compound	space group	system	experiment	theory	remark	result
MgCl2	I-42d	-	-	N12	doubtful: it relaxed to a cell whose proportions differ from the given one's by over 8%; without LO-TO splitting	highest zone-center phonon frequency 353 cm-1
Al4PtSi	P4/mmm	-	-	DFT-PBEsol	-	elastic constant C33 142.5 GPa; elastic constant C44 79.14 GPa; Poisson's ratio (Hill average) 0.310; longitudinal speed of sound in a polycrystal 5.716 km/s; transverse speed of sound in a polycrystal 3.001 km/s; elastic Debye temperature 386.0 K
chalcopyrite silver thioaluminate	-	-	-	SevenNet-l3i5 (machine-learned potential)	-	formation energy -0.77 eV/atom
GaTi2N	R-3m	pressure: 5 GPa	-	DFT-PBEsol	-	density of states within about 0.2 eV of the Fermi level 0.391 states/eV per atom; mean Fermi velocity 3.529 10⁵ m/s
AuTa	P4/nmm	-	-	DFT-PBEsol	-	density 18.22 g/cm³; mean distance to the nearest neighbour 2.859 Å; lattice constant a 2.859 Å; lattice constant c 8.427 Å; mean distance from the Ta site to its 12 nearest neighbours 2.904 Å
AuSn	P21/m	-	AuSn (B8_1, P63/mmc): band gap 0 eV (a metal, no gap)	HISS	-	calculated band gap 0.00 eV
In4Al2AsPSb4	C2	at 1 GPa	-	SevenNet-l3i5 (machine-learned potential)	-	volume 30.6 Å³/atom
AlScYN3	P3m1	uniaxial strain ∥ [1-100]: +2.4%	-	DFT-HSE06	-	calculated band gap 1.37 eV
Zn2Ca3P4	C2/m	-	-	DFT-HSE06	-	formation energy -0.95 eV/atom
Mo2Si3C5	R3m	+1% biaxial strain in the (0001) plane	-	DFT-PBEsol	-	volume 11.3 Å³/atom
ferroelectric lithium metaniobate	R3c	-2% (0001) biaxial strain	unstrained LiNbO3 (R-3): highest zone-centre phonon 738 cm⁻¹ (powder, Raman scattering)	DFT-PBEsol	without LO-TO splitting	highest zone-center phonon frequency 884 cm-1
wurtzite BeSe	P63mc	+3% biaxial strain in the (11-20) plane	unstrained BeSe (zincblende, F-43m): smallest direct gap 5.5 eV (direct gap at zone centre)	DD-r2SCANH	-	calculated smallest direct gap 5.199 eV
LuCaSe2	R-3m	-	-	rVV10	-	density of states within about 0.2 eV of the Fermi level 0.370 states/eV per atom; mean Fermi velocity 6.256 10⁵ m/s
CaBa	Fd-3m	cell parameters taken from BaSr	-	DFT (LDA)	-	calculated band gap 0.00 eV
AlCu2Ti	F-43m	cell parameters taken from TiCu2Ga	-	SevenNet-0 (machine-learned potential)	without LO-TO splitting	highest zone-center phonon frequency 279 cm-1
Ir3V2	Immm	pressure: 12 GPa	-	DFT-r2SCAN	without LO-TO splitting	highest zone-center phonon frequency 297 cm-1
LiNbO2 (lithium niobite)	P63/mmc	-	-	sX-LDA	-	calculated smallest direct gap 2.139 eV
CdAg2SiS2Te2	Fmm2	-	-	DFT-PBEsol	-	bulk modulus 55 GPa
RbAgZnO2	I4mm	-	-	N12	-	bulk modulus 38 GPa
OsBiSb	Pmn21	-	-	DFT-PBEsol	-	bulk modulus 128 GPa
MgTaCu2	P4/mmm	-	-	LAK	-	volume 15.5 Å³/atom
MoCa3O6	C2/m	-	-	DFT-HSE06	-	calculated smallest direct gap 3.804 eV
ZnHg2SnS4	I-42m	-	-	DFT-PBEsol	-	calculated band gap 0.46 eV
Ga2Ca3As4	C2/c	-	-	DFT-r2SCAN	-	lowest optical phonon at the zone centre (negative if imaginary) 65.14 cm⁻¹
InRu3Sc4	P4/mmm	-	-	PET-OMat-S (machine-learned potential)	-	lowest optical phonon at the zone centre (negative if imaginary) 96.19 cm⁻¹
NiLaGe2	R-3m	-	-	DFT-r2SCAN	-	lowest optical phonon at the zone centre (negative if imaginary) 121.0 cm⁻¹; resistivity from phonons at 300 K (in the basal plane) 17.87 μΩ cm; resistivity from phonons at 300 K (along c) 20.80 μΩ cm; electron-phonon coupling constant λ 0.242; electrons' mean free path at 300 K 11.15 nm
Ba4Po3S	Pm-3m	-	-	PBEsol+SOC	-	formation energy -1.53 eV/atom
MoSi3C4	Cm	-	-	optB88-vdW	doubtful: it includes the strain energy of another functional's geometry	formation energy 0.10 eV/atom
AuSr2	Pnnm	+2.4% (010) biaxial strain	-	PET-MAD-S 1.6 (machine-learned potential)	without LO-TO splitting	highest zone-center phonon frequency 124 cm-1
ZnSiN2 (zinc silicon nitride)	R3m	pressure: 10 GPa	-	r2SCAN+D3(BJ)	-	calculated smallest direct gap 1.432 eV
AgCuSb	F-43m	-	-	DFT-PBEsol	-	phonon-limited resistivity at 300 K 8.3 μΩ cm
Ca2P2O7 (dicalcium diphosphate)	C2/m	-	-	DFT-PBEsol	-	hole mass (harmonic mean over directions) 2.479 m_e; shear modulus (Hill average) 45.09 GPa; Young's modulus (Hill average) 117.0 GPa; Poisson's ratio (Hill average) 0.297; longitudinal speed of sound in a polycrystal 7.268 km/s